Computed values

## B₂CaGeO₆ [R3̄, No. 148], start: r²SCAN
G0W0 from r2SCAN results
lowest direct r2SCAN+G0W0 bandgap: 8.11 eV
r2SCAN-based G0W0 direct–fundamental gap difference: 0.23 eV

## β-INZr, start: r²SCAN
G0W0 from r2SCAN results
lowest direct r2SCAN+G0W0 bandgap: 2.85 eV
r2SCAN-based G0W0 direct–fundamental gap difference: 0.84 eV

## cubic O₃Pm₂
G0W0 from r2SCAN results
remark: 4f levels left out
lowest direct r2SCAN+G0W0 bandgap: 5.65 eV
r2SCAN-based G0W0 direct–fundamental gap difference: 0.04 eV

## O₄Pb₃ [Pbam, No. 55]
G0W0 from r2SCAN results
lowest direct r2SCAN+G0W0 bandgap: 2.78 eV
r2SCAN-based G0W0 direct–fundamental gap difference: 0.56 eV

## Mg₄O₅Zn [C2/m, No. 12]
G0W0 from r2SCAN results
lowest direct r2SCAN+G0W0 bandgap: 7.01 eV
r2SCAN-based G0W0 direct–fundamental gap difference: 0.53 eV

## Cl₂Hg₃Te₂ [I2₁3, No. 199], start: r²SCAN
G0W0 from r2SCAN results
lowest direct r2SCAN+G0W0 bandgap: 3.17 eV
r2SCAN-based G0W0 direct–fundamental gap difference: 0.03 eV
observed: smallest direct gap 2.82 eV (295 K, absorption edge)

## In₂O₃ [Ima2, No. 46]
G0W0 from r2SCAN results
lowest direct r2SCAN+G0W0 bandgap: 2.07 eV
r2SCAN-based G0W0 direct–fundamental gap difference: 0.08 eV
observed: In2O3 (Ia-3): optical gap 3.7 eV (roughly, the onset of strong absorption, above a weak onset, at an unstated temperature)

## RbSr2Nb3O10 [P4/mmm]
G0W0 from r2SCAN results
lowest direct r2SCAN+G0W0 bandgap: 3.89 eV
r2SCAN-based G0W0 direct–fundamental gap difference: 0.50 eV

## AgMg2AlTe4 [I-42m]
G0W0 from r2SCAN results
lowest direct r2SCAN+G0W0 bandgap: 3.18 eV
r2SCAN-based G0W0 direct–fundamental gap difference: 0.00 eV

## Cd₂Hg₂Se₅Zn [I4̄m2, No. 119]
G0W0 from r2SCAN results
lowest direct r2SCAN+G0W0 bandgap: 0.72 eV
r2SCAN-based G0W0 direct–fundamental gap difference: 0.00 eV

## CdGaSbTe [R3m, No. 160], start: r²SCAN
G0W0 from r2SCAN results
lowest direct r2SCAN+G0W0 bandgap: 0.73 eV
r2SCAN-based G0W0 direct–fundamental gap difference: 0.00 eV

## AcGaO3 [Pm-3m]
G0W0 from r2SCAN results
lowest direct r2SCAN+G0W0 bandgap: 5.61 eV
r2SCAN-based G0W0 direct–fundamental gap difference: 0.11 eV

## O₄PbSr₂ [Pbam, No. 55]
G0W0 from r2SCAN results
lowest direct r2SCAN+G0W0 bandgap: 3.07 eV
r2SCAN-based G0W0 direct–fundamental gap difference: 0.10 eV
observed: optical gap 1.75 eV (roughly, at room temperature, by diffuse reflectance, on a powder)

## InLiSe₂ [R3̄m, No. 166]
G0W0 from r2SCAN results
lowest direct r2SCAN+G0W0 bandgap: 2.27 eV
r2SCAN-based G0W0 direct–fundamental gap difference: 0.28 eV
observed: InLiSe2 (Pna21): band gap 2.85 eV

## AuCs₃Sn₄ [Pmmn, No. 59], start: r²SCAN
G0W0 from r2SCAN results
lowest direct r2SCAN+G0W0 bandgap: 1.47 eV
r2SCAN-based G0W0 direct–fundamental gap difference: 0.22 eV

## zircon-type LuVO4 [I41/amd]
G0W0 from r2SCAN results
lowest direct r2SCAN+G0W0 bandgap: 5.14 eV
r2SCAN-based G0W0 direct–fundamental gap difference: 0.02 eV
observed: band gap 3.87 eV (luminescence excitation spectra)